DFT results

1. ScOI in C2/m, -3% isotropic strain within the (100) plane: HSE06+D3 theoretical smallest direct gap 3.494 eV, average in-plane normal stress (+ tensile, − compressive) -5.295 GPa
2. Ti2Fe2Co2AlGa in P-4m2, same cell size and shape as Ti2Fe2Ir2AlGa: HSEsol theoretical smallest direct gap 1.109 eV
3. C4H4GaI3N2 in P-1: HSE12s+SOC theoretical smallest direct gap 3.198 eV
4. Sr2Mn2OSe2F2 in I4/mmm, antiferromagnetic order between adjacent (101) planes: BEEF-vdW theoretical smallest direct gap 0.584 eV
5. C6H6In2F2O4 in P-1, at 2 GPa: HSE06+D3 theoretical smallest direct gap 4.382 eV
6. Sn2PtS6 in C2/m: HSE06+D3 theoretical smallest direct gap 2.499 eV
7. Ca3V2O8 in C2/m, under uniaxial strain of -0.75% in the [010] direction: PBEsol theoretical smallest direct gap 3.579 eV; vs lab value: unstrained Ca3V2O8 (R3c): optical gap 3.5 eV (fundamental absorption boundary, optical absorption)
8. Rb2K2ZnP2 in R-3m, +1.2% uniaxial strain along [1-100]: HSE06 theoretical smallest direct gap 1.618 eV, elastic strain energy 0.363 meV per atom, stress along the uniaxial loading direction (positive for tension) 0.278 GPa
9. CdNb2O6 in C2/m, -3.6% isotropic strain within the (001) plane: HSE06 theoretical smallest direct gap 4.925 eV, median photon energy of the optical transitions 9.197 eV
10. SnHgZn2S4 in I-42m, -3% (001) biaxial strain, out-of-plane dimension fixed: HSE06 theoretical smallest direct gap 2.197 eV, directionally averaged hole effective mass (harmonic mean) 1.380 m₀, elastic strain energy 17.74 meV per atom, average in-plane normal stress (+ tensile, − compressive) -3.984 GPa
11. C4H9N7 in P21/m, at a pressure of 4 GPa: r2SCAN+D3(BJ) theoretical smallest direct gap 4.994 eV
12. Rb2SeI6 in Fm-3m: HSE06 theoretical smallest direct gap 1.915 eV, shear modulus (VRH average) 4.67 GPa, VRH-averaged elastic modulus E 12.03 GPa, c11 13.85 GPa, c12 7.24 GPa, c44 5.89 GPa
13. Ge2Zn2SeTe3 in P3m1, same cell size and shape as Sn2Zn2SeTe3: r2SCAN+rVV10 theoretical smallest direct gap 0.247 eV
14. BaCu4Se3 in Cmcm, +3% (100) biaxial strain, out-of-plane dimension fixed: r2SCAN theoretical smallest direct gap 0.234 eV
15. Sn2As2Se5 in P-3m1: mTASK theoretical smallest direct gap 0.540 eV
16. Ta2SnO6 in C2/c: HSE06 theoretical smallest direct gap 3.147 eV
17. Cd5OTe4 in I-4m2, at a pressure of 1 GPa: HSE06 theoretical smallest direct gap 1.321 eV
18. Li2SrGeSe4 in I-42m: evGW@r2SCAN theoretical smallest direct gap 3.065 eV
19. MgSiCl6 in R-3: evGW0@r2SCAN theoretical smallest direct gap 6.166 eV
20. Ba2ScTaO6 in P4/mmm, -1% uniaxial strain along [001]: PBEsol theoretical smallest direct gap 1.119 eV; vs lab value: unstrained Ba2ScTaO6 (Fm-3m): band gap 4.66 eV (powder, diffuse reflectance)
21. chalcopyrite CuAlSe2, under uniaxial strain of -0.5% in the [001] direction: HSE06 theoretical smallest direct gap 2.305 eV, directionally averaged hole effective mass (harmonic mean) 0.474 m₀, elastic strain energy 0.103 meV per atom, stress along the uniaxial loading direction (positive for tension) -0.279 GPa; vs lab value: unstrained CuAlSe2 (I-42d): band gap 2.72 eV (298 K, direct)
22. YLuCl2Br4 in C2, +1.5% isotropic strain within the (001) plane: r2SCAN+D3(BJ) theoretical smallest direct gap 4.500 eV
23. SiSe2 in P-3m1: HSE06+D3 theoretical smallest direct gap 1.901 eV
24. In2Al4PSb5 in Cm, -2.4% biaxial strain in the (001) plane: HSE06 theoretical smallest direct gap 1.061 eV, elastic strain energy 13.11 meV per atom, average in-plane normal stress (+ tensile, − compressive) -3.131 GPa